Relaxed structures from a DFT study of C on Hf's site in HfO2 (P21/c)

They can include metastable forms and reference structures, such as a clean host or a free molecule. Learned potentials proposed many of the starting structures, and made any amorphous part.

A periodic cell (CHf23O48, charge +2), relaxed in r2SCAN with forces of up to 0.40 eV/Å left:
72
Lattice="5.9776 -5.1817 -5.2301 5.9776 5.1817 -5.2301 3.3847 0 10.4407" pbc="T T T"
O 8.564 0.955 -7.086
Hf 10.104 -0.4 -6.73
Hf 7.267 2.461 -6.316
O 8.933 -1.783 -5.946
O 10.863 1.279 -5.457
O 6.149 3.846 -5.256
O 6.217 -1.249 -5.166
O 11.279 -1.33 -5.091
O 7.923 -3.546 -4.363
O 8.043 1.758 -4.378
Hf 9.841 2.619 -4.269
Hf 9.81 -2.399 -4.115
Hf 12.018 0.069 -3.743
Hf 6.867 0.203 -3.742
C 7.324 -4.243 -3.441
O 8.569 -0.946 -3.426
O 6.158 -3.826 -2.982
O 5.322 1.245 -2.775
O 10.431 1.23 -2.82
O 5.716 -1.389 -2.55
O 10.927 -1.369 -2.542
O 5.596 3.691 -2.395
O 12.758 0.937 -1.967
O 7.607 0.783 -1.823
O 2.495 0.89 -1.827
Hf 4.175 -0.197 -1.575
Hf 9.354 -0.215 -1.577
Hf 14.481 -0.225 -1.537
Hf 6.429 -2.625 -1.106
Hf 6.436 2.317 -1.138
O 8.218 -1.819 -0.875
O 8.177 3.385 -0.888
O 3.013 -1.626 -0.673
O 7.414 -4.442 -0.499
O 10.016 1.274 -0.191
O 4.837 1.215 -0.11
O 5.429 -1.301 0.074
O 10.476 -1.22 0.088
O 7.324 -3.581 0.708
O 12.356 1.681 0.68
O 7.179 1.672 0.775
Hf 8.907 2.765 1.033
Hf 9.044 -2.313 1.074
Hf 5.991 0.216 1.502
Hf 11.171 0.269 1.499
O 7.659 -0.989 1.774
O 12.787 -0.899 1.832
O 7.727 4.235 1.793
O 1.934 -0.034 2.314
O 9.594 -3.834 2.395
O 9.554 1.32 2.444
O 4.368 1.298 2.511
O 4.641 -1.365 2.599
O 10.059 3.851 2.643
O 10.037 -1.315 2.694
O 6.748 0.883 3.336
Hf 8.475 -0.181 3.656
Hf 3.374 -0.204 3.838
Hf 10.582 -2.841 4.045
Hf 5.578 -2.834 4.056
Hf 5.638 2.378 4.145
O 7.213 -1.617 4.404
O 7.198 3.579 4.442
O 8.978 -3.78 4.874
O 9.15 1.236 5.06
O 4.049 1.274 5.102
O 4.5 -1.249 5.282
O 6.383 1.695 5.981
Hf 8.059 -2.37 6.146
Hf 8.105 2.864 6.292
Hf 5.191 0.207 6.714
O 6.829 -0.943 7.036
